DFT results

According to r2SCAN+U, Ba₄InPu₃O₁₂ (P1̄) has a volume of 16.3 Å³/atom.
According to r2SCAN, VIr₇ (Fm3̄m) has a volume of 14.0 Å³/atom.
At the r2SCAN level, CaYMg₂ (P4/mmm) shows a volume of 29.4 Å³/atom.
At the r2SCAN+rVV10 level, La₅BiAs₄ (R3̄m) shows a volume of 30.7 Å³/atom.
According to r2SCAN, YMgSn₃ (Pbcm) has a volume of 25.4 Å³/atom.
At the r2SCAN level, CeAcBeN3 (P21/m) shows a volume of 15.3 Å³/atom.
At the r2SCAN level, La₂Pt₄AgZn₃ (P4̄m2) shows a volume of 19.5 Å³/atom.
According to r2SCAN, MgZrCuAu (F4̄3m) has a volume of 17.4 Å³/atom.
According to r2SCAN, LaOSe (I4/mmm) has a volume of 22.4 Å³/atom.
According to r2SCAN+rVV10, Rb₂Li₂ThS₄ (C2/m) has a volume of 25.2 Å³/atom.
At the r2SCAN level, Y₃Zn₂Ga (P3̄m1) shows a volume of 22.7 Å³/atom.
At the r2SCAN+U level, vanadium monoxide (Pmmn) shows a volume of 10.0 Å³/atom. Measurements on VO (Fm-3m) find a volume of 8.57 Å³/atom (diffraction).